Calculated properties

Within GAM, Hg4ZnSe4Te [Imm2] (-1% biaxial strain in the (001) plane) is found to have a cell volume per atom of 32.2 Å³/atom.
Ge₄SSeTe₂ [No. 65] was studied in revTPSS, where its cell volume per atom equals 23.7 Å³/atom.
WV₃C₂N₂ [No. 187] was studied in r²SCAN (remark: doubtful), where its cell volume per atom equals 9.5 Å³/atom.
Within GGA-PBEsol, Y2ScAlN4 [C2/m] (-1% uniaxial strain along [010]) is found to have a cell volume per atom of 12.0 Å³/atom.
Ti3VN2 [Imma] was studied in SevenNet-l3i5 (machine-learned potential), where its cell volume per atom equals 12.0 Å³/atom.
Within PET-OMat-S (machine-learned potential), TiNb₁₁ [No. 71] (at 2 GPa) is found to have a cell volume per atom of 18.0 Å³/atom.
Within PET-OMAD-S+D3(BJ) (machine-learned potential), Cd₂Zn₄S₂TeSe₃ [No. 8] (+1% axial strain in the [001] direction) is found to have a cell volume per atom of 23.3 Å³/atom.
Cr₂NbWN₄ [No. 156] ((0001) biaxial strain, ε = +1.6%) was studied in r²SCAN, where its cell volume per atom equals 11.4 Å³/atom.
Within r2SCAN+rVV10, CoIr₃ [No. 221] is found to have a cell volume per atom of 13.3 Å³/atom.
wurtzite-stannite copper cadmium germanium sulfide [No. 31] was studied in PET-MAD-S 1.6 (machine-learned potential), where its cell volume per atom equals 19.8 Å³/atom. Measurements on it find a volume of 19.85 Å³/atom (diffraction).
Li₂ThBi₂ [No. 164] (at 2 GPa) was studied in r2SCAN+rVV10, where its cell volume per atom equals 27.2 Å³/atom.
NaRhF6 [R-3] (-0.5% biaxial strain in the (0001) plane) was studied in r²SCAN (remark: doubtful: the cell may not be fully relaxed), where its cell volume per atom equals 13.6 Å³/atom.